Computed values

BaCaO6Ti2 (R3) / HSE06 / theoretical VBM–CBM gap 5.03 eV
NaCaLuH6 (P-6) / HSE06 / theoretical VBM–CBM gap 4.22 eV
ε-Cu3Sn (Pmmn), +1.6% biaxial strain in the (001) plane, other dimensions held / PBEsol / theoretical VBM–CBM gap 0.00 eV [experiment: unstrained Cu3Sn (Cmcm): band gap 0 eV (metallic, no gap)]
Si5GeSn4 (I-4m2), at 8 GPa / PBEsol0+SOC / theoretical VBM–CBM gap 1.15 eV
AlGa3InP5 (Cm) / HSE06 / theoretical VBM–CBM gap 2.16 eV
Ga3Al2BAs6 (P3m1), +1.6% biaxial strain in the (0001) plane, other dimensions held / PBEsol (remark: doubtful: the gap is so narrow that the bands may be crossed or inverted) / theoretical VBM–CBM gap 0.03 eV
HfLiZn (P-6m2), on the lattice of HfCuZn / r2SCAN / theoretical VBM–CBM gap 0.00 eV
FNSr2 (R-3m), on the lattice of Ba2NF / HSE06 / theoretical VBM–CBM gap 1.97 eV
Br6CsLi4Rb (C2/m) / PBEsol / theoretical VBM–CBM gap 4.22 eV
Ca2O6Os (P-3) / r2SCAN (remark: doubtful: two programs disagree under PBEsol) / theoretical VBM–CBM gap 1.26 eV
InB4N2As3 (R3m) / PBEsol / theoretical VBM–CBM gap 0.00 eV
Ga4HfPt2Zr (Amm2) / HSE06 / theoretical VBM–CBM gap 0.00 eV
CoLa2Sn (R3m) / vdW-DF3-opt1 / theoretical VBM–CBM gap 0.00 eV
AlInSTe (Pm), +1% biaxial strain in the (001) plane / HSE06 / theoretical VBM–CBM gap 1.46 eV
zincblende GaSb, +1.5% shear strain between [110] and [001] / mBJ / theoretical VBM–CBM gap 0.75 eV [experiment: unstrained GaSb (sphalerite, F-43m): band gap 0.68 eV (298 K)]
HgMgS2 (Pmn2_1), on the lattice of MgHgSe2 / HISS / theoretical VBM–CBM gap 3.00 eV
LiNa3O6Sn2 (P1) / LDA / theoretical VBM–CBM gap 1.98 eV
AlIn3Sb4 (R3m) / PBEsol / theoretical VBM–CBM gap 0.00 eV
MgIrZn2 (I4/mmm) / WC+SOC / theoretical VBM–CBM gap 0.00 eV
chalcopyrite CuGaS2 (I-42d), +0.75% biaxial strain in the (001) plane / evGW0@PBEsol / theoretical VBM–CBM gap 1.85 eV [experiment: unstrained CuGaS2 (chalcopyrite, I-42d): band gap 2.48 eV (polycrystal, 300 K, direct, photoacoustic spectroscopy)]
MgZn2Te3 (Cmc21) / r2SCANh / theoretical VBM–CBM gap 2.91 eV
tetragonal AgInSe2, +1.5% biaxial strain in the (110) plane / LAK / theoretical VBM–CBM gap 0.76 eV [experiment: unstrained AgInSe2 (chalcopyrite, I-42d): band gap 1.24 eV (direct)]
NaTe (C2/m) / r2SCAN / theoretical VBM–CBM gap 0.61 eV
GaB4As4Sb (Imm2) / HSE06 / theoretical VBM–CBM gap 0.72 eV
MoP (P-6m2), +3% biaxial strain in the (11-20) plane / HSE03 / theoretical VBM–CBM gap 0.00 eV [experiment: unstrained MoP (P-6m2): band gap 0 eV (a metal, no gap)]
Ba2MnSe6Ti (P-3m1) / PBEsol (remark: not the ground state) / theoretical VBM–CBM gap 0.00 eV
Ba2Br2Te (R-3m) / TASK / theoretical VBM–CBM gap 4.27 eV
BaPbSe2 (P6_3/mmc) / SCAN / theoretical VBM–CBM gap 1.65 eV
Mg2SSe (I-42d), -3% biaxial strain in the (001) plane / PBE0 / theoretical VBM–CBM gap 4.71 eV
GeMoO8Y2 (I-4) / LC-ωPBE / theoretical VBM–CBM gap 9.80 eV
K2O4S (I4/mmm) / LDA (remark: doubtful: the gap is so narrow that the bands may be crossed or inverted) / theoretical VBM–CBM gap 0.13 eV
AlGaLaZn2 (Imm2) / HSE06 / theoretical VBM–CBM gap 0.00 eV